Simulation summary

ZnSnO2 [P4mm] was studied in PBE+D3(BJ), where its density ρ equals 5.352 g cm⁻³, its ⟨d_NN⟩ equals 2.076 Å, its length of lattice vector a equals 3.888 Å, its unit-cell parameter c equals 4.436 Å and its average Zn-site bond length (4 nearest neighbors) equals 2.021 Å.
Within PBE+D3(BJ), PTaC2 [P3m1] is found to have a density ρ of 7.515 g cm⁻³, a ⟨d_NN⟩ of 1.942 Å, a length of lattice vector a of 3.113 Å, a unit-cell parameter c of 18.64 Å and a d_avg (P site to first-shell neighbours) of 1.881 Å.
Within r2SCAN, In8P3As5 [Pm] (ordered, space group Pm, 42% unlike pairs) is found to have a density ρ of 5.246 g cm⁻³, a ⟨d_NN⟩ of 2.595 Å, a length of lattice vector a of 10.44 Å, a lattice parameter b of 4.265 Å, a unit-cell parameter c of 10.45 Å and an angle β between the conventional lattice vectors a and c of 109.5 deg.
Li3Cd [Fm-3m] was studied in PBEsol, where its density ρ equals 3.102 g cm⁻³, its ⟨d_NN⟩ equals 2.851 Å, its length of lattice vector a equals 6.583 Å and its average Cd-site bond length (8 nearest neighbors) equals 2.851 Å.
Within r2SCAN+D3(BJ), berndtite (SnS2) [P-3m1] is found to have a density ρ of 4.405 g cm⁻³, a ⟨d_NN⟩ of 2.569 Å, a length of lattice vector a of 3.658 Å, a unit-cell parameter c of 5.946 Å and a shortest Sn nearest-neighbor distance of 2.569 Å. Measurements on it find a density of 4.5 g/cm³ (hexagonal) and a = 3.649, c = 5.902 Å (single crystal, grown by chlorine vapor transport, 730-680 C, X-ray diffraction).
Within PBEsol, SrZrO3 [P6_3/mmc] is found to have a density ρ of 5.153 g cm⁻³, a ⟨d_NN⟩ of 2.170 Å, a length of lattice vector a of 5.874 Å, a unit-cell parameter c of 14.68 Å and an average Zr-site bond length (6 nearest neighbors) of 2.083 Å. Experiment gives SrZrO3 (Pnma) a density of 5.48 g/cm³.
Cd8SSe3Te4 [C2/m] was studied in PBEsol, where its density ρ equals 7.177 g cm⁻³, its ⟨d_NN⟩ equals 2.833 Å, its length of lattice vector a equals 14.35 Å, its lattice parameter b equals 8.129 Å, its unit-cell parameter c equals 7.042 Å and its angle β between the conventional lattice vectors a and c equals 109.0 deg.
BaPbH6 [R-3m] was studied in PBEsol, where its density ρ equals 5.526 g cm⁻³, its ⟨d_NN⟩ equals 2.044 Å, its length of lattice vector a equals 7.240 Å, its unit-cell parameter c equals 6.961 Å and its d_avg (H site to first-shell neighbours) equals 1.956 Å.
La2ZnSnO6 [Fm-3m] was studied in PBEsol, where its density ρ equals 7.249 g cm⁻³, its ⟨d_NN⟩ equals 2.160 Å, its length of lattice vector a equals 7.996 Å and its average Sn-site bond length (6 nearest neighbors) equals 2.006 Å.
Ni3O4 spinel was studied in PBEsol (remark: not the ground state; doubtful), where its density ρ equals 6.200 g cm⁻³, its ⟨d_NN⟩ equals 1.891 Å, its length of lattice vector a equals 8.012 Å and its average Ni-site bond length (4 nearest neighbors) equals 1.909 Å.
ScYO3 [P3m1] was studied in PBE, where its density ρ equals 4.794 g cm⁻³, its ⟨d_NN⟩ equals 2.172 Å, its length of lattice vector a equals 3.543 Å, its unit-cell parameter c equals 5.795 Å and its average Sc-site bond length (7 nearest neighbors) equals 2.299 Å. Experiment gives ScYO3 (perovskite, Pnma) a density of 4.931 g/cm³ (from unit-cell volume).
KSn2 [Fd-3m] was studied in r2SCAN, where its density ρ equals 4.910 g cm⁻³, its ⟨d_NN⟩ equals 3.394 Å, its length of lattice vector a equals 9.078 Å and its average Sn-site bond length (6 nearest neighbors) equals 3.210 Å.
LaYTi2O6 [Fm-3m] was studied in PBEsol, where its density ρ equals 5.984 g cm⁻³, its ⟨d_NN⟩ equals 2.098 Å, its length of lattice vector a equals 7.751 Å and its average Ti-site bond length (6 nearest neighbors) equals 1.938 Å.
Within r2SCAN, Ba2CoMoO6 [Fm-3m] is found to have a density ρ of 6.673 g cm⁻³, a ⟨d_NN⟩ of 2.135 Å, a length of lattice vector a of 8.057 Å and an average Co-site bond length (6 nearest neighbors) of 2.091 Å. Measurements on it find a = 8.088 Å (295 K, powder X-ray diffraction).
TiHf2S3Se3 [P3m1] was studied in rev-vdW-DF2, where its density ρ equals 6.085 g cm⁻³, its ⟨d_NN⟩ equals 2.548 Å, its length of lattice vector a equals 3.610 Å, its unit-cell parameter c equals 17.84 Å and its average Hf-site bond length (6 nearest neighbors) equals 2.595 Å.
Within PBE, hexagonal close-packed Na is found to have a density ρ of 1.029 g cm⁻³, a ⟨d_NN⟩ of 3.708 Å, a length of lattice vector a of 3.708 Å, a unit-cell parameter c of 6.232 Å and an average Na-site bond length (12 nearest neighbors) of 3.744 Å. As measured, it has a density of 1.009 g/cm³ (hcp, 5 K, X-ray) and a = 3.767, c = 6.154 Å (hcp A3, below 51 K).
In2YAlN4 [Cm] was studied in PBE, where its density ρ equals 5.523 g cm⁻³, its ⟨d_NN⟩ equals 2.056 Å, its length of lattice vector a equals 12.71 Å, its lattice parameter b equals 3.515 Å, its unit-cell parameter c equals 6.180 Å and its angle β between the conventional lattice vectors a and c equals 119.0 deg.
Within r2SCAN, W3VGeSi7 [Cm] is found to have a density ρ of 8.975 g cm⁻³, a ⟨d_NN⟩ of 2.584 Å, a length of lattice vector a of 8.463 Å, a lattice parameter b of 3.211 Å, a unit-cell parameter c of 12.41 Å and an angle β between the conventional lattice vectors a and c of 107.0 deg.
zinc blende GaN [F-43m] was studied in PBE, where its density ρ equals 5.906 g cm⁻³, its ⟨d_NN⟩ equals 1.970 Å, its length of lattice vector a equals 4.549 Å and its average Ga-site bond length (4 nearest neighbors) equals 1.970 Å. In experiments on it, the density is 6.095 g/cm³ (zincblende) and a = 4.52 Å (3C, 298 K).
AlGa5N6 [Cm] was studied in PBEsol, where its density ρ equals 5.674 g cm⁻³, its ⟨d_NN⟩ equals 1.927 Å, its length of lattice vector a equals 11.68 Å, its lattice parameter b equals 3.170 Å, its unit-cell parameter c equals 7.529 Å and its angle β between the conventional lattice vectors a and c equals 105.2 deg.
HFeSe2 [P-1] was studied in PBE, where its density ρ equals 5.278 g cm⁻³, its ⟨d_NN⟩ equals 2.078 Å, its length of lattice vector a equals 5.954 Å, its lattice parameter b equals 5.960 Å, its unit-cell parameter c equals 8.127 Å and its d_avg (Se site to first-shell neighbours) equals 2.220 Å.
Within PBEsol, ZrNbCl6 [Fm-3m] is found to have a density ρ of 2.831 g cm⁻³, a ⟨d_NN⟩ of 2.421 Å, a length of lattice vector a of 9.764 Å and an average Nb-site bond length (6 nearest neighbors) of 2.414 Å.
SrZrNi2Sb2 [R3m] was studied in PBE, where its density ρ equals 6.630 g cm⁻³, its ⟨d_NN⟩ equals 2.632 Å, its length of lattice vector a equals 4.394 Å and its d_avg (Zr site to first-shell neighbours) equals 2.398 Å.
Within PBEsol, cubic BaZrO3 [Pm-3m] (+2.4% uniaxial strain along [001]) is found to have a density ρ of 6.152 g cm⁻³, a ⟨d_NN⟩ of 2.270 Å, a distance from zirconium to the closest atom in its first coordination shell of 2.085 Å, a longest center-to-vertex distance in the Zr coordination polyhedron of 2.146 Å and a mean transverse strain ε_trans of -0.473 %. As measured, unstrained BaZrO3 (cubic, Pm-3m) has a density of 6.26 g/cm³ (theoretical (X-ray) density).